crystal & symmetry & system & method & remark & result & experimental value \\
\hline
Bi4Ga4HgSe & R3m & - & HSEsol+SOC & doubtful: the gap is so narrow that the bands may be crossed or inverted & theoretical smallest direct gap 0.020 eV & - \\
Al2InMn & I4/mmm & - & DFT-r2SCAN & - & lowest optical phonon at the zone centre (negative if imaginary) 114.6 cm⁻¹ & - \\
MoNb2O8 & P1 & biaxially strained by +2.4% in the (001) plane, cell otherwise fixed & DFT-r2SCAN & - & lowest optical phonon at the zone centre (negative if imaginary) 67.37 cm⁻¹; mean electronic relative permittivity 4.609; long-wavelength refractive index (mean over directions) 2.147 & - \\
Ti2GaC & R3m & - & MACE-MPA-0 (machine-learned potential) & - & bulk modulus 140 GPa & - \\
CuNb2Sb3 & P-4m2 & - & DFT-PBEsol & - & volume 19.3 Å³/atom & - \\
Pd3RuSi8 & Pm-3m & - & DFT-HSE06 & - & formation energy -0.33 eV/atom & - \\
Zn3Mg3Se5Te & P3m1 & - & DFT-PBEsol & - & formation energy -0.84 eV/atom & - \\
LiNa2SbSe4 & I-4 & lattice parameters set to Na2LiPSe4 values & DFT-PBEsol & doubtful & mean electronic relative permittivity 6.761; long-wavelength refractive index (mean over directions) 2.600 & - \\
pyrochlore Lu2O7V2 & Fd-3m & uniaxially strained by +2.4% along [110] & r2SCAN+D3(BJ) & - & density of states within about 0.4 eV of the Fermi level 0.208 states/eV per atom; spin polarisation near the Fermi level 99.96 %; largest spin moment on one atom 0.885 μB; energy relative to the unstrained cell 4.542 meV/atom; uniaxial stress, positive in tension 5.471 GPa & unstrained Lu2O7V2 (Fd-3m): ordered moment 0.97 μB (powder, for V, 5 K, SQUID saturation moment per V) \\
Ni6Si4Ti & P-6m2 & - & DFT-r2SCAN & - & density of states within about 0.4 eV of the Fermi level 0.505 states/eV per atom & - \\
Ga2N2NbSn3 & P3m1 & - & HISS & - & theoretical band gap 0.00 eV & - \\
RbS2Y & P6_3/mmc & +1.5% (10-10) biaxial strain & PET-OMat-S (machine-learned potential) & - & lowest optical phonon at the zone centre (negative if imaginary) 40.07 cm⁻¹ & - \\
GaVZn2 & P4/mmm & - & DFT-r2SCAN & - & density of states within about 0.2 eV of the Fermi level 0.296 states/eV per atom; mean Fermi velocity 4.946 10⁵ m/s; Drude plasma energy (mean over directions) 4.156 eV; Drude plasma energy (in the basal plane) 4.209 eV; Drude plasma energy (along c) 4.046 eV; resistivity times mean free path, ρλ (mean over directions) 17.43 10⁻¹⁶ Ω m² & - \\
ordered Zn0.25Cd0.75O & P-43m & - & DFT-PBEsol & - & highest zone-centre vibration of the computed cell 496.4 cm⁻¹; energy of mixing from ZnO and CdO in the F-43m structure 11.55 meV/atom & - \\
Rh2O3(II)-type Ga2O3 & - & uniaxially strained by +1% along [001] & DFT-HSE06 & - & lowest optical phonon at the zone centre (negative if imaginary) 137.4 cm⁻¹ & - \\
PtAu5 & C2/m & at 12 GPa & DFT-HSE06 & - & volume 16.1 Å³/atom & - \\
Sn2C3Si3 & Cmm2 & - & DFT-PBEsol & - & density of states within about 0.2 eV of the Fermi level 0.315 states/eV per atom & - \\
palmierite-type Ba3O8V2 & - & under an applied pressure of 12 GPa & DFT-PBEsol & - & volume 13.8 Å³/atom & Ba3O8V2 (R-3m) at ambient pressure: volume 15.79 Å³/atom (diffraction) \\
PS4Zn2 & I-42m & lattice parameters set to Cu2PS4 values & WC & - & density of states within about 0.2 eV of the Fermi level 0.371 states/eV per atom & - \\
SiO2 & I-42d & +2% uniaxial strain along [110] & DFT-HSE06 & - & theoretical band gap 7.50 eV & unstrained SiO2 (phase not stated): band gap 9.0 eV (indirect) \\
BaS3 & P-42_1m & - & MACE-MPA-0+D3(BJ) (machine-learned potential) & - & volume 25.2 Å³/atom & BaS3 (P21212): volume 24.16 Å³/atom (diffraction) \\
KAuO2 & Cmcm & -1.5% biaxial strain in the (001) plane & optPBE-vdW & - & energy relative to the unstrained cell 2.333 meV/atom; mean in-plane stress, positive in tension -1.075 GPa & - \\
AgGa2PTe2 & I-4m2 & - & DFT-PBEsol & - & shear modulus (Hill average) 21.30 GPa; Young's modulus (Hill average) 56.92 GPa; elastic constant C11 90.77 GPa; elastic constant C12 32.39 GPa; elastic constant C13 47.20 GPa; elastic constant C33 85.93 GPa & - \\
ordered Ge0.25Si0.75 & C2/m & - & DFT (LDA) & - & volume 20.3 Å³/atom & - \\
In2Al2P3N & Pmm2 & - & PET-OMat-S+D3(BJ) (machine-learned potential) & - & volume 19.8 Å³/atom & - \\
YInS3 & Cmc21 & - & r2SCAN+D3(BJ) & - & formation energy -1.64 eV/atom & - \\
O8Sb2Sr3 & R-3m & - & DFT-PBEsol & doubtful: the cell is unstable against strain in DFT & elastic constant C11 110.0 GPa; elastic constant C12 45.18 GPa; elastic constant C13 66.70 GPa; elastic constant C33 216.2 GPa; elastic constant C44 -31.35 GPa & - \\
BaO4Y2 & Cmcm & - & DFT-r2SCAN & - & volume 15.8 Å³/atom & - \\
PbZn4Se5 & Imm2 & - & DFT-HSE06 & - & theoretical smallest direct gap 2.231 eV & - \\
face-centered cubic Au & - & uniaxially strained by +1.5% along [111] & r2SCAN+D4 & doubtful: the k-mesh, or the interpolation on it, may be too coarse & volume 17.4 Å³/atom & unstrained Au (Fm-3m): volume 16.96 Å³/atom (diffraction) \\
Ta4Ni3 & P6/mmm & - & HSEsol & - & volume 14.2 Å³/atom & - \\
PtSiS & Pca21 & at 15 GPa & GLLB-SC & - & theoretical smallest direct gap 2.605 eV & - \\